Zr6GaTe2 (P-62m) by SCAN (remark: doubtful: it includes the strain energy of another functional's geometry) -> E_f -0.71 eV per atom
CdCl₂ (cadmium chloride) (R3̄m, #166) by PBE+D3(BJ) -> computed VBM–CBM gap 3.41 eV; vs experiment: band gap = 6.4 eV (single crystal, near-normal-incidence reflectance)
MoSTe (Cm, #8), isolated sheet, number of layers: 3 by DFT-LDA -> energy of cleavage 0.27 J m⁻²
HfNbC₂ (hafnium niobium carbide) (R3̄m, #166), (112̄0) surface plane, 9.7 Å slab by rev-vdW-DF2 -> N(E) within ~0.2 eV of EF 0.379 states/eV per atom
NbC, (0001) film, about 9 Å thick, with Ta for the outermost Nb by GGA-PBE -> work function 3.63 eV
Si₄C₃Ge (Amm2, #38), Ge_Si⁰ (next to 2 C), 32-site supercell by r²SCAN -> max. displacement of host atoms 0.083 Å
Mg₅ZnO₆ (magnesium zinc oxide) (Cmmm, #65), (010) surface plane, 19.0 Å slab by r²SCAN -> valence band maximum below the vacuum level 4.42 eV
AlInSc2O6 (R3) by SevenNet-l3i5 (machine-learned potential) -> modulus of rigidity (Hill average) 80.16 GPa, polycrystalline Young's modulus (Hill) 208.1 GPa, highest Γ-point phonon frequency of the simulation cell 643.4 cm⁻¹, mixing enthalpy with respect to R32 InScO₃ and R32 AlScO₃ -3.496 meV/atom, ν (Hill average) 0.298, longitudinal acoustic velocity (polycrystalline average) 7.618 km/s
PbNbO3 (Pm-3m) by GGA-PBEsol -> atomic volume 13.2 Å^3/atom
α-PbO2-type GeO2 (Pbcn), (010) surface, 13.5 Å film by GGA-PBEsol (remark: doubtful: it includes the strain energy of another functional's geometry) -> surface energy γ 1.61 J m⁻²
ScAlO3 (R3c), (11-20) surface, 10.1 Å film by DFT-LDA -> average nearest-neighbour interatomic distance 1.884 Å, film thickness (nucleus to nucleus) 9.107 Å, shortest interatomic distance 1.796 Å
Ca₃BN₃ (P4/mmm, #123), (110) surface plane, 7.6 Å slab by HSE06@PBE -> computed VBM–CBM gap 1.86 eV
ordered PbS₀.₅Se₀.₅ (P4/mmm, #123), (110) surface plane, 6.0 Å slab by HSE06@PBE -> valence band maximum below the vacuum level 4.63 eV
LiP5 (Pna21), (100) surface, 5.3 Å film by HSE -> computed VBM–CBM gap 1.34 eV
Co3NiFe8 (Pm-3m), neutral Fe-on-Co antisite, 24-atom cell by r²SCAN -> N(E) within ~0.4 eV of EF 0.585 states/eV per atom, spin polarization near the Fermi level -49.39 %, total spin magnetic moment of the cell 57.99 μB, largest on-site spin moment 2.986 μB
Ga₃AlN₃P (P3m1, #156) by PBE+D3(BJ) -> N(E) within ~0.4 eV of EF 0.064 states/eV per atom